Calculated properties

With MS2, we obtain for AlInNAs (R3m) a heat of formation of -0.45 eV/atom.

With rVV10, we obtain for BiSb3Se3Te3 (R3m) (remark: doubtful: it includes the strain energy of another functional's geometry) a heat of formation of -0.18 eV/atom.

Calculations on Sc2ZnSn (P4/mmm) with DFT-PBE yield a heat of formation of -0.45 eV/atom.

Calculations on Ni2PtMn3Sb3 (P3m1) with DFT-PBEsol yield a heat of formation of -0.21 eV/atom.

Calculations on InScO3 (R32) with SevenNet-0 (machine-learned potential) yield a heat of formation of -2.56 eV/atom.

With DFT-PBEsol, we obtain for InGa2AsSb2 (Imm2) a heat of formation of -0.15 eV/atom.

Calculations on Nb2ZrN3 (P2/m) with DFT-PBEsol yield a heat of formation of -1.46 eV/atom.

Calculations on Zn5CdO6 (P3m1) with DFT (LDA) (remark: doubtful: it includes the strain energy of another functional's geometry) yield a heat of formation of -1.69 eV/atom.

In experiments on TiPbO3 (P4mm), the formation enthalpy is -1191 kJ/mol, or -2.468 eV/atom (single crystal, 298 K, Knudsen effusion mass spectrometry with DSC heat capacities). Calculations on cubic TiPbO3 (Pm-3m) (initialized in Pm-3m symmetry) with DFT-PBE yield a heat of formation of -2.27 eV/atom.

With r2SCAN+D4, we obtain for In4Ga4SSe7 (P3m1) (remark: doubtful: it includes the strain energy of another functional's geometry) a heat of formation of -0.66 eV/atom.

Calculations on ZrSn2N4 (Pm) with PET-MAD-S 1.6 (machine-learned potential) yield a heat of formation of -0.41 eV/atom.

With DFT-PBE, we obtain for Al2ZnGeN4 (Pm) (remark: doubtful: it includes the strain energy of another functional's geometry) a heat of formation of -0.70 eV/atom.

With DFT-PBE, we obtain for ScYSi2O7 (C2/c) (33% unlike-species pairs, C2 ordering) a heat of formation of -3.20 eV/atom.

Calculations on Ni3PtGe4 (Pm) with DFT-r2SCAN (remark: doubtful: it includes the strain energy of another functional's geometry) yield a heat of formation of -0.32 eV/atom.

With DFT-r2SCAN, we obtain for PbCoCr2 (Fm-3m) (remark: doubtful: it includes the strain energy of another functional's geometry) a heat of formation of 0.44 eV/atom.

With DFT-r2SCAN, we obtain for ZnMgSe2 (Cm) (remark: doubtful: it includes the strain energy of another functional's geometry) a heat of formation of -1.14 eV/atom.

Experimentally, WC (simple hexagonal metal sublattice, P-6m2) has a formation enthalpy of -41 kJ/mol (298 K). Calculations on WC (F-43m) with DFT (LDA) (remark: doubtful) yield a heat of formation of 0.54 eV/atom.

Calculations on Zn2MgO3 (P6_3mc) with rSCAN (remark: doubtful: it includes the strain energy of another functional's geometry) yield a heat of formation of -2.09 eV/atom.

Calculations on CaCdZnSe3 (P3m1) with AM05 (remark: doubtful: it includes the strain energy of another functional's geometry) yield a heat of formation of -0.92 eV/atom.

Calculations on In3AlAs3Sb (R3m) with PET-OMat-S (machine-learned potential) yield a heat of formation of -0.20 eV/atom.

With PET-OMat-S (machine-learned potential), we obtain for AlScGa2N4 (R3m) a heat of formation of -0.78 eV/atom.

Calculations on Al2AsSb (P-4m2) with MACE-MPA-0 (machine-learned potential) yield a heat of formation of -0.29 eV/atom.

Calculations on Cd2SeTe (R-3m) with SevenNet-l3i5 (machine-learned potential) yield a heat of formation of -0.37 eV/atom.

With DFT-PBEsol, we obtain for Ga5In2P2Sb5 (Cm) a heat of formation of -0.12 eV/atom.